Computed values

Crystal, Space group, System, Functional, Remark, Mean atomic volume [A^3/atom], observed
hexagonal AuLaO2, No. 194, -, DFT (r2SCAN), -, 16.0, -
LaPdGa3, I4mm, -, DFT (r2SCAN), -, 20.0, -
orthorhombic Hf3C, No. 71, -, HISS, -, 18.3, -
cubic Hf3SnH, No. 221, -, DFT (LDA), -, 16.4, -
triclinic InBr2I, No. 2, under 2 GPa, rVV10, doubtful: it relaxed to a cell whose proportions differ from the given one's by over 8%, 32.5, -
tetragonal Cu3AsSe4, No. 121, uniaxial strain ε = +1.6% along [001], OFR2, -, 21.2, -
trigonal BiGaSeO6, No. 149, -, r2SCAN+D3(BJ), -, 11.9, -
monoclinic Hf2AlSiGe, No. 8, -, PET-OMAD-S (machine-learned potential), -, 16.9, -
trigonal Ge3Si, No. 156, under biaxial strain of -2% in the (0001) plane, PET-OMat-S (machine-learned potential), -, 22.1, -
orthorhombic Li3TaSe2Te2, No. 35, uniaxial strain ε = +1.5% along [010], PET-OMat-S (machine-learned potential), -, 34.1, -
chalcopyrite AgInTe2, -, under 2 GPa, hybrid DFT (HSE06), -, 32.7, AgInTe2 (I-42d) at ambient pressure: volume 33.02 Å³/atom (diffraction)
tetragonal Ti8Mo2CoNi, No. 139, -, r2SCAN+rVV10, -, 15.1, -
cubic MgHfIrRh, No. 216, -, BEEF-vdW, -, 16.4, -
trigonal SnGeSi4, No. 156, under 4 GPa, LAK, -, 22.4, -
trigonal Pt3Cd2Cu, No. 164, -, DFT-PBEsol, -, 15.6, -
BaLaO, P4/nmm, -, DFT-PBEsol, doubtful: it relaxed to a cell whose proportions differ from the given one's by over 8%, 36.6, -
cubic W2ZnS4, No. 227, -, PET-MAD-S 1.6 (machine-learned potential), -, 17.8, -
orthorhombic HfRhNiCu, No. 47, under biaxial strain of -1.6% in the (001) plane, PET-OMat-S (machine-learned potential), -, 13.8, -
monoclinic CaBiTe3, No. 12, -, DFT (r2SCAN), -, 41.3, -
rhombohedral Ta2CoAl3, No. 166, under 2.5 GPa, DFT (r2SCAN), -, 14.3, -
SnGe3, R-3m, +1% uniaxial strain along [11-20], SevenNet-l3i5 (machine-learned potential), -, 26.6, -
rhombohedral CdCN2, No. 166, uniaxial strain ε = +1.5% along [1-100], DFT (r2SCAN), -, 13.4, unstrained CdCN2 (R-3m): volume 13.10 Å³/atom (diffraction)
orthorhombic HfZrSn2O8, No. 71, -, r2SCAN+D3(BJ)-ATM, -, 12.4, -
Mg6SeTe5, R3, +2% biaxial strain in the (10-10) plane, PET-OMat-S (machine-learned potential), -, 33.9, -
rhombohedral ZrNb3C3, No. 160, -, MACE-MPA-0 (machine-learned potential), -, 13.1, -
orthorhombic Al2PAsO8, No. 65, -, PET-MAD-S 1.6 (machine-learned potential), -, 8.5, -
trigonal Ge6SiC, No. 156, -, DFT-PBEsol, -, 19.7, -
GeBi4Te7, P-3m1, -, rVV10, -, 34.8, -
cubic In4AsP3, No. 221, uniaxial strain ε = +2% along [110], OFR2, -, 21.2, -
W2TaB2, P4/mbm, -, DFT (r2SCAN), -, 11.8, -
bixbyite In2O3, -, under biaxial strain of +2.4% in the (001) plane, PET-OMAD-S+D3(BJ) (machine-learned potential), -, 13.2, unstrained In2O3 (Ia-3): volume 12.94 Å³/atom (diffraction)
cubic Ba2ScSbO6, No. 225, -, DFT-PBEsol, -, 13.7, -